When Ba$_{2}$ZnF$_{6}$ (space group #139) (-3% biaxial strain in (110), no Poisson relaxation) is calculated with hybrid DFT (HSE06), the calculated direct gap E$_{g}$,dir is 8.141 eV, the E$_{strain}$ is 13.98 meV per atom and the half-trace of the in-plane stress tensor (compression negative) is -4.673 GPa.

When BaSrS2O8 (space group P-3m1) is calculated with DFT (r2SCAN), the calculated direct gap E$_{g}$,dir is 5.638 eV.

When CsRbLi$_{2}$Br$_{4}$ (space group #44) (sheared by +1.2% between the [100] and [010] axes) is calculated with optPBE-vdW, the calculated direct gap E$_{g}$,dir is 4.295 eV.

When SeO$_{2}$ (space group #19) (pressure: 2 GPa) is calculated with HSE06+D3, the calculated direct gap E$_{g}$,dir is 4.951 eV.

When In4AsPSb2 (space group I-4) (+0.75% shear strain between [001] and [110]) is calculated with HSE12s, the calculated direct gap E$_{g}$,dir is 0.527 eV.

When N2 (Pa-3) is measured, the optical gap is 8.5 eV (film, 6 K, VUV absorption). When N (space group P42/mnm) (at 1 GPa) is calculated with r2SCAN+D3(BJ), the calculated direct gap E$_{g}$,dir is 7.469 eV.

When CdIn2Se4 (P-42m) is measured, the smallest direct gap is 1.64 eV (α, optical absorption). When alpha-CdIn$_{2}$Se$_{4}$ is calculated with hybrid DFT (HSE06), the calculated direct gap E$_{g}$,dir is 1.803 eV.

We ran DD-RSH-CAM on C14H12N2O4 (space group P-1) (+1.6% biaxial strain in the (001) plane) and found that its calculated direct gap E$_{g}$,dir is 5.897 eV.

When C$_{14}$H$_{18}$Br$_{2}$At$_{2}$N$_{2}$ (space group #2) (uniaxial [100] strain of +0.75%) is calculated with B1WC, the calculated direct gap E$_{g}$,dir is 3.457 eV.

We ran hybrid DFT (HSE06) on Rb$_{2}$ZnCdAs$_{2}$ (space group #115) (fixed Cs$_{2}$ZnCdAs$_{2}$ cell) and found that its calculated direct gap E$_{g}$,dir is 0.487 eV.

We ran HSE06+D3 on C$_{6}$H$_{6}$Se$_{4}$ (space group #4) (pressure: 2 GPa) and found that its calculated direct gap E$_{g}$,dir is 1.558 eV.

We ran hybrid DFT (HSE06) on KNaCdSnS$_{4}$ (space group #82) (sheared by +0.75% between the [100] and [001] axes) and found that its calculated direct gap E$_{g}$,dir is 3.107 eV, its m$_{h}$* (harmonic average over directions) is 0.976 m0, its E$_{strain}$ is -0.736 meV per atom and its τ is 0.117 GPa.

We ran hybrid DFT (HSE06) on HgGa$_{4}$As$_{4}$S (space group #160) (-1.2% biaxial strain parallel to (10$\bar{1}$0)) and found that its calculated direct gap E$_{g}$,dir is 1.231 eV, its E$_{strain}$ is 3.287 meV per atom and its half-trace of the in-plane stress tensor (compression negative) is -1.845 GPa.

When C$_{12}$H$_{4}$N$_{2}$Se$_{2}$ (space group #2) is calculated with HSE06+D3, the calculated direct gap E$_{g}$,dir is 1.282 eV.

When ScAgHfS$_{4}$ (space group #74) (uniaxial [010] strain of -1%) is calculated with DFT (PBEsol), the calculated direct gap E$_{g}$,dir is 0.504 eV.

We ran M05-2X on Cs4Pb4I3Cl9 (space group Pm) (+3% biaxial strain in the (100) plane) and found that its calculated direct gap E$_{g}$,dir is 5.962 eV.

We ran evGW0@PBEsol on ScGe$_{2}$SbTe$_{5}$ (space group #156) (-1% biaxial strain parallel to (0001)) and found that its calculated direct gap E$_{g}$,dir is 0.635 eV.

When LaAuSe (space group #129) is calculated with hybrid DFT (HSE06), the calculated direct gap E$_{g}$,dir is 1.867 eV.

When Cs2SrSnGeTe4 (space group Cm, no. 8) (on the lattice of Cs2SrSnGeSe4) is calculated with evGW0@r2SCAN, the calculated direct gap E$_{g}$,dir is 1.705 eV.

Experiment gives CO2 (solid, Pa-3) a Young's modulus of 13.12 GPa (80 K). We ran HSE06+D3 on CO$_{2}$ (space group #136) and found that its calculated direct gap E$_{g}$,dir is 8.741 eV, its isotropic shear modulus μ (Hill approximation) is 2.81 GPa, its Hill Young's modulus E$_{H}$ is 7.28 GPa, its elastic modulus C$_{11}$ is 6.11 GPa, its elastic modulus C$_{12}$ is 5.35 GPa and its elastic modulus C$_{13}$ is 5.43 GPa.

When CS$_{14}$ (space group #166) (+3% biaxial strain in (0001), no Poisson relaxation) is calculated with M06-2X, the calculated direct gap E$_{g}$,dir is 6.118 eV.

We ran hybrid DFT (HSE06) on Ca$_{2}$Y$_{2}$O$_{4}$IBr (space group #99) and found that its calculated direct gap E$_{g}$,dir is 4.056 eV.

When CdTe (P63mc) is measured, the band gap is 1.47 eV (film, UV-Vis absorption). When wurtzite CdTe (space group #186) (sheared by +4.5% between the [0001] and [11$\bar{2}$0] axes) is calculated with GLLB-SC, the calculated direct gap E$_{g}$,dir is 1.294 eV.

As measured, unstrained SiO2 (P42/mnm) has an optical gap of 8.75 eV (single crystal, 290 K, optical absorption threshold). We ran hybrid DFT (HSE06) on SiO$_{2}$ (space group #9) (sheared by +3% between the [010] and [001] axes) and found that its calculated direct gap E$_{g}$,dir is 7.415 eV, its E$_{strain}$ is 1.173 meV per atom and its τ is 0.808 GPa.